r2SCAN predicts that Sr2Au4Al3Sn (P-4m2) has a volume of 22.1 Å³/atom.
r2SCAN gives YNi4Sb2 (P42/mnm) a volume of 16.1 Å³/atom.
r2SCAN gives HfTaMo (Amm2) a volume of 18.8 Å³/atom.
r2SCAN predicts that MgZr2Ag (P4mm) has a volume of 21.2 Å³/atom.
r2SCAN gives CsAgSiO3 (C2/m) a volume of 21.6 Å³/atom.
r2SCAN+rVV10 predicts that YBi2 (I4/mcm) has a volume of 31.2 Å³/atom.
r2SCAN+rVV10 gives Rb4H2S (I41/amd) a volume of 32.0 Å³/atom.
r2SCAN+rVV10 gives AuGeTe (Pmn21) a volume of 25.6 Å³/atom.
r2SCAN+rVV10 gives RbFeS2 (C2/c) a volume of 26.1 Å³/atom.
r2SCAN+rVV10 predicts that TaPdTe5 (Cmcm) has a volume of 28.1 Å³/atom.
r2SCAN gives LaPdAlGe2 (I-4m2) a volume of 19.6 Å³/atom.
Experimentally, Ba2As2S5 (Pca21) has a volume of 26.64 Å³/atom (diffraction). r2SCAN+rVV10 predicts that Ba2As2S5 (Pca21) has a volume of 26.5 Å³/atom.
r2SCAN gives KAgAlF6 (C2) a volume of 15.7 Å³/atom.
r2SCAN predicts that Y3Pt2Si3 (Cmcm) has a volume of 19.6 Å³/atom.
r2SCAN+rVV10 predicts that BaLaAs2Se6 (P21/c) has a volume of 27.3 Å³/atom.
r2SCAN predicts that Fe6RhPt5 (Immm) has a volume of 13.8 Å³/atom.
r2SCAN predicts that Sr4Pt3Ag (Pmm2) has a volume of 27.4 Å³/atom.
r2SCAN+rVV10 predicts that K2TlCeS4 (P2/m) has a volume of 26.6 Å³/atom.
r2SCAN+rVV10 predicts that NaCdInCl6 (P-31c) has a volume of 25.0 Å³/atom.
r2SCAN gives Sr8MgPd2 (C2/m) a volume of 40.2 Å³/atom.
r2SCAN gives CaRhCu4 (F-43m) a volume of 14.1 Å³/atom.
r2SCAN+rVV10 gives Ba2SrGa2As4 (C2/m) a volume of 27.8 Å³/atom.
r2SCAN predicts that Ca2Cu3Ga4Al (P-4m2) has a volume of 17.8 Å³/atom.
r2SCAN+U predicts that Sr6MgW4O18 (P1) has a volume of 14.3 Å³/atom.